DFT results

NiBr$_{2}$ [#166], two-dimensional crystal, 2L
functional: DFT-LDA
max. atomic spin moment m$_{s}$: 1.346 Bohr magnetons

H4MnO2BrCl [Cm]
functional: revTPSS
remark: not the ground state
max. atomic spin moment m$_{s}$: 4.458 Bohr magnetons

VNbO4 [Imm2], (100) surface, 4.0 Å film
functional: optB88-vdW
max. atomic spin moment m$_{s}$: 1.638 Bohr magnetons

CrNaSe$_{2}$ [#166]
functional: PBEsol+U
max. atomic spin moment m$_{s}$: 3.375 Bohr magnetons
experiment: ordered moment = 2.36 μB (for Cr, powder neutron diffraction)

BiCo$_{4}$Zr$_{4}$Sb$_{3}$ [#215], neutral antisite Zr on the Co sublattice (Zr$_{\mathrm{Co}}$), 24-site supercell
functional: rSCAN
max. atomic spin moment m$_{s}$: 1.251 Bohr magnetons

rhombohedral CrBr$_{3}$
functional: TPSS
max. atomic spin moment m$_{s}$: 2.937 Bohr magnetons
experiment: ordered moment = 2.74 μB (rhombohedral layered, for Cr, 6 K, neutron powder diffraction)

PtNiMn$_{2}$Cl$_{8}$, two-dimensional crystal
functional: revPBE
remark: not the ground state
max. atomic spin moment m$_{s}$: 4.667 Bohr magnetons

FeNi(11$\bar{2}$0) [#187], film thickness 4.9 Å
functional: optB88-vdW
max. atomic spin moment m$_{s}$: 2.972 Bohr magnetons

pyrochroite H$_{2}$MnO$_{2}$ [#164]
functional: HSE06 hybrid DFT
remark: not the ground state
max. atomic spin moment m$_{s}$: 4.609 Bohr magnetons
experiment: ordered moment = 4.9 μB (trigonal, for Mn, 4.2 K)

ordered MnGa$_{0.5}$Al$_{0.5}$(1 1 0) [#47], film thickness 10.9 Å
functional: PW91
max. atomic spin moment m$_{s}$: 3.111 Bohr magnetons

Ga$_{3}$TiO$_{6}$ [#146]
functional: RPBE
max. atomic spin moment m$_{s}$: 0.709 Bohr magnetons

TaTiO$_{4}$ [#123]
functional: r2SCAN meta-GGA
max. atomic spin moment m$_{s}$: 0.824 Bohr magnetons

half-Heusler NiMnSb [F-43m], (110) surface, 6.3 Å film
functional: GGA-PBE
max. atomic spin moment m$_{s}$: 3.726 Bohr magnetons

Cr$_{2}$ZnO$_{4}$ [#141]
functional: r2SCAN meta-GGA
max. atomic spin moment m$_{s}$: 2.425 Bohr magnetons

AgEuAs [#194]
functional: GGA-PBE
max. atomic spin moment m$_{s}$: 6.595 Bohr magnetons

FeSb$_{3}$ [#204], Ni-on-Fe substitution (Ni$_{\mathrm{Fe}}$), 1/8 substitution
functional: GGA-PBEsol
max. atomic spin moment m$_{s}$: 0.860 Bohr magnetons